Calculated properties

* In4SSe5 (P1): HSE06 calculated band-gap energy 1.64 eV
* luzonite AlAs4Ga3: HSE06 calculated band-gap energy 1.67 eV; vs experimental value: Ga0.75Al0.25As (alloy, F-43m): band gap 1.81 eV (film, 300 K, direct, reflectivity)
* AgBiBr4 (P2/c): HSE06 calculated band-gap energy 2.86 eV
* Cu16O24Sr7Zn (Cm): r2SCAN+U calculated band-gap energy 1.49 eV
* I6Li3Sc (C2): DD-r2SCANH with spin-orbit coupling calculated band-gap energy 3.84 eV
* BaCu9Si4 (I4/mcm): r²SCAN calculated band-gap energy 0.00 eV
* MgZrN2 (R-3m): HSE06 calculated band-gap energy 2.04 eV
* alpha-P2Zn3: r2SCAN+rVV10 calculated band-gap energy 0.67 eV; vs experimental value: band gap 1.5 eV
* Sb3Se6Tb (P2_1/m): HSE06 (remark: 4f levels left out) calculated band-gap energy 1.02 eV
* KSnAs (P63mc): HSE06+D3 calculated band-gap energy 1.17 eV; vs experimental value: optical gap 0.65 eV (from a Tauc plot for an indirect gap, at an unstated temperature, by diffuse reflectance)
* HfW2O8 (C2/m): HSE06 calculated band-gap energy 4.88 eV
* MAX-phase CGeTi2: r2SCAN+rVV10 calculated band-gap energy 0.00 eV; vs experimental value: band gap 0 eV (a metal, no gap)
* K3NbSe4 (Pnma): HSE06 calculated band-gap energy 2.66 eV
* CsLaS3Zn (Cmcm): G0W0 with spin-orbit coupling calculated band-gap energy 4.22 eV
* HfO6Ti2 (C2/m): HSE06 calculated band-gap energy 4.67 eV
* pyrite-type N2Si: HSE06 calculated band-gap energy 6.73 eV